Simulation summary

According to DFT (r2SCAN), NbZr₃N₄ (space group No. 166) has a calculated bandgap energy of 0.0 eV. At the hybrid DFT (HSE06) level, Ba₃Ca₂P₃O₁₂F (space group No. 176) shows a calculated bandgap energy of 6.9 eV. At the hybrid DFT (HSE06) level, Mg2In2Se4S (space group P-3m1) shows a calculated bandgap energy of 1.7 eV. According to DFT (r2SCAN), Zn₅Ag₄Nb (space group No. 123) has a calculated bandgap energy of 0.0 eV. According to hybrid DFT (HSE06), Ho₂NdK₃Te₆ (space group No. 12) (remark: 4f levels left out) has a calculated bandgap energy of 1.9 eV. At the hybrid DFT (HSE06) level, NaBeScTe3 (space group Cmcm) shows a calculated bandgap energy of 1.5 eV. According to hybrid DFT (HSE06), Ti₂BaO₅ (space group No. 62) has a calculated bandgap energy of 4.5 eV. In the lab, Ti2BaO5 (C2) shows an optical gap of 3.4 eV (roughly, at an unstated temperature, from the optical absorption edge, on a single crystal). At the hybrid DFT (HSE06) level, Ir₆CoMn (space group No. 123) shows a calculated bandgap energy of 0.0 eV. At the DFT (r2SCAN) level, Au₁₄CuSi (space group No. 38) shows a calculated bandgap energy of 0.0 eV. At the hybrid DFT (HSE06) level, NiCa₂As₂ (space group No. 12) shows a calculated bandgap energy of 0.0 eV. According to r²SCAN+rVV10, C₂₀H₂₀I₃N₄O₂Re (space group No. 2) has a calculated bandgap energy of 1.9 eV. According to hybrid DFT (HSE06), Na2Pb3HfS6 (space group C2/m) has a calculated bandgap energy of 2.1 eV.